BiCa (P63/mmc, no. 194) ((0001) biaxial strain, ε = -0.8%) was studied in DFT (LDA), where its volume equals 32.0 Å³ per atom.
Within DFT-r2SCAN, Li2AuCl (Fm-3m) is found to have a volume of 18.1 Å³ per atom.
Within DFT-PBEsol, B2 rhodium aluminide (remark: without LO-TO splitting) is found to have a top optical phonon of 290 cm⁻¹.
Within DFT-HSE06, TiWVC3 (P3m1) is found to have a calculated band gap of 0.00 eV.
Within r2SCAN+D3(BJ)-ATM, SbTaO4 (Pnc2, no. 30) (remark: doubtful) is found to have a hole mass (harmonic mean over directions) of 7.136 m_e.
orthorhombic OsB2 (Pmmn) (at 3 GPa) was studied in DFT-PBEsol, where its resistivity at 300 K equals 24.5 μΩ cm. When OsB2 (orthorhombic, Pmmn) at ambient pressure is measured, the resistivity is 36 μΩ cm (ceramic, 300 K, four-probe ac resistivity).
Within DFT-PBEsol, Mg4SSe3 (Pm-3m) (+0.8% uniaxial strain along [110]) is found to have a lowest optical phonon at the zone centre (negative if imaginary) of 79.63 cm⁻¹.
Within r2SCAN-L, PdSnTe (F-43m) is found to have a density of states within about 0.2 eV of the Fermi level of 0.233 states/eV per atom and a mean Fermi velocity of 3.840 10⁵ m/s.
Within DFT-HSE06, Mg2YAg (F-43m) is found to have a density of states within about 0.2 eV of the Fermi level of 0.436 states/eV per atom and a mean Fermi velocity of 5.497 10⁵ m/s.
Within PET-OMat-S (machine-learned potential), PbSrNa2I6 (R3, no. 146) is found to have a lowest optical phonon at the zone centre (negative if imaginary) of 32.99 cm⁻¹.
In4PSb3 (Amm2, no. 38) was studied in DFT-PBEsol, where its energy of formation equals -0.07 eV per atom.
Within DFT-PBEsol, NbTaRb2O6 (R3m, no. 160) is found to have a volume of 13.2 Å³ per atom.